AuPd<sub>9</sub>Ta<sub>2</sub> (P4/mmm, No. 123); r²SCAN; unit-cell parameter a: 3.948 Å; unit-cell parameter c: 11.87 Å
Cu<sub>2</sub>PuSi<sub>2</sub>(100) surface (I4/mmm, No. 139), d<sub>slab</sub> = 3.9 Å; GGA-PBEsol (remark: not the ground state); mean distance to the closest neighbouring atom: 2.451 Å; film thickness (nucleus to nucleus): 2.142 Å; minimum atomic pair distance r<sub>min</sub>: 2.326 Å
Pb<sub>2</sub>MgS<sub>3</sub>(001) surface (Immm, No. 71), d<sub>slab</sub> = 12.2 Å; MS1; ionization energy: 4.7 eV
TiNb<sub>2</sub>Ta<sub>2</sub>C<sub>5</sub> (R3m, No. 160), neutral V<sub>C</sub> center (next to 3 Nb and 3 Ti), 40-site supercell; HSE; D(E) averaged from about 0.4 eV below to about 0.4 eV above E<sub>F</sub>: 0.283 states/eV per atom
Ba3SrSn2O8 (Amm2); r2SCAN-L (remark: doubtful: it includes the strain energy of another functional's geometry); enthalpy of mixing ΔH<sub>mix</sub> from the I4/mmm end members Ba<sub>2</sub>SnO<sub>4</sub> and Sr<sub>2</sub>SnO<sub>4</sub>: 7.604 meV per atom
CdS (P4<sub>2</sub>/mnm, No. 136); DFT-LDA; calculated bandgap energy: 1.0 eV; vs experiment: CdS (P63mc): band gap = 2.42 eV
Sn<sub>4</sub>GeSSe<sub>9</sub> (Cm, No. 8), two-dimensional crystal, 1-layer-thick film; DFT-LDA; calculated bandgap energy: 0.4 eV
cubic Laves phase Ni<sub>2</sub>Gd, Lu<sub>Gd</sub> center, sublattice concentration 1/8; r²SCAN; D(E) averaged from about 0.4 eV below to about 0.4 eV above E<sub>F</sub>: 0.602 states/eV per atom; spin polarisation of the electronic states near the Fermi level: 16.90 %; net spin magnetic moment per cell: 49.88 μ_B; largest atomic spin magnetic moment: 6.890 μ_B
Cd4SSe3 (P3m1), neutral S vacancy (site 2 of 2), 48-atom cell; HSE; average displacement of first-nearest-neighbor atoms away from the defect site: -0.302 Å; displacement d<sub>max</sub> of the most displaced host atom: 0.788 Å
Sc3Se (Pnma); DFT-LDA; D(E) averaged from about 0.4 eV below to about 0.4 eV above E<sub>F</sub>: 1.128 states/eV per atom
Al<sub>7</sub>Ti<sub>3</sub> (P-1, No. 2), In<sub>Al</sub> center (site 3 of 4), sublattice concentration 1/21; PET-OMAD-S (machine-learned potential); substitution energy: 0.6 eV
V<sub>3</sub>NbTe<sub>8</sub> (R-3m, No. 166), two-dimensional crystal, number of layers: 2; r2SCAN+rVV10; cleaving energy: 0.2 J m⁻²
Mn<sub>2</sub>MgF<sub>6</sub>(0001) surface (R-3, No. 148), d<sub>slab</sub> = 10.1 Å; LDA+U; magnetic moment: 1.1 Bohr magnetons per atom
BaTe (Pm-3m); HSE; calculated widest DOS gap near the Fermi level E<sub>F</sub>: 1.478 eV; calculated gap between the highest occupied and lowest unoccupied levels: 1.478 eV
NaBGeO<sub>4</sub>(100) surface (I-4, No. 82), d<sub>slab</sub> = 4.8 Å; vdW-DF-cx (remark: doubtful: it includes the strain energy of another functional's geometry); surface energy per unit area: 0.6 J m⁻²
Ag<sub>4</sub>YLa<sub>5</sub>(101) surface (P4/mmm, No. 123), d<sub>slab</sub> = 11.0 Å; GGA-PBEsol; surface energy per unit area: 1.1 J m⁻²
NaKC<sub>2</sub> (Pnma, No. 62); HSE; calculated minimum direct band gap: 5.552 eV; m<sub>h</sub>* (harmonic average over directions): 1.976 m_e
Ga<sub>3</sub>Al<sub>3</sub>P<sub>5</sub>As (P1, No. 1); r²SCAN; aggregate compressional wave velocity V<sub>P</sub>: 6.738 km s⁻¹; polycrystalline shear wave velocity: 3.912 km s⁻¹; elastic Debye temperature θ<sub>D</sub>: 469.9 K
Cd<sub>2</sub>STe(100) surface (Pmn2<sub>1</sub>, No. 31), d<sub>slab</sub> = 6.5 Å; r²SCAN; surface energy per unit area: 0.3 J m⁻²
Sn<sub>2</sub>InZr(110) surface (P4/mmm, No. 123), d<sub>slab</sub> = 5.5 Å; mBEEF (remark: doubtful: it includes the strain energy of another functional's geometry); surface energy per unit area: 0.7 J m⁻²
Nb<sub>4</sub>Ba<sub>5</sub>O<sub>15</sub> (P-3m1, No. 164); GGA-PBEsol; E<sub>f</sub>: -3.1 eV atom⁻¹
Al<sub>10</sub>NiCuTi<sub>2</sub> (Pm, No. 6); DFT-LDA (remark: doubtful: it includes the strain energy of another functional's geometry); enthalpy of mixing ΔH<sub>mix</sub> from the R3m end members TiCuAl<sub>5</sub> and TiNiAl<sub>5</sub>: 2.292 meV per atom
Bi<sub>3</sub>ScBa<sub>4</sub>O<sub>12</sub> (Im-3m, No. 229), Pb<sub>Bi</sub> center, sublattice concentration 1/6; r²SCAN (remark: doubtful: the cells may differ in a second way, such as a distortion that only some of them made, so their differences needn't come from the stated change); D(E) averaged from about 0.4 eV below to about 0.4 eV above E<sub>F</sub>: 0.108 states/eV per atom
Ga<sub>4</sub>YMg<sub>2</sub> (C2/c, No. 15); GAM; D(E) averaged from about 0.4 eV below to about 0.4 eV above E<sub>F</sub>: 0.410 states/eV per atom
GaCuY<sub>2</sub>(110) surface (Fm-3m, No. 225), d<sub>slab</sub> = 7.4 Å; HSE; work function: 3.7 eV
SnHgCu<sub>2</sub>Te<sub>4</sub> (I-42m, No. 121), Sb<sub>Sn</sub> center, sublattice concentration 1/4; PBEsol+D3(BJ) (remark: doubtful: it includes the strain energy of another functional's geometry); substitution energy: 1.0 eV
AlPd<sub>14</sub>Nb (P4/mmm, No. 123), neutral V<sub>Pd</sub> center (site 4 of 5), 32-atom host supercell, chemical potentials taken from the elemental phases; GGA-PBEsol; formation energy E<sub>f</sub>: 1.5 eV
Zn<sub>2</sub>Ag<sub>10</sub>Ba (P-1, No. 2), neutral Zn<sub>Ag</sub> center (site 1 of 6), 26-site supercell; HSE; D(E) averaged from about 0.4 eV below to about 0.4 eV above E<sub>F</sub>: 0.281 states/eV per atom
AuSb<sub>2</sub>F<sub>12</sub> (P-1, No. 2), neutral Cu<sub>i</sub> center, 30-atom host supercell, chemical potentials taken from the elemental phases; DFT-LDA (remark: doubtful: it includes the strain energy of another functional's geometry); formation energy E<sub>f</sub>: -0.8 eV
MoGe2O6 (C2/c), (001) surface, 5.3 Å film; HSE; calculated bandgap energy: 2.9 eV
MoWSSe<sub>3</sub> (P2/m, No. 10), two-dimensional crystal, 1-layer-thick film; rVV10 (remark: doubtful); ionization energy: 5.3 eV
TaSiTe (P4/nmm, No. 129), two-dimensional crystal, number of layers: 2; rVV10; cleaving energy: 0.5 J m⁻²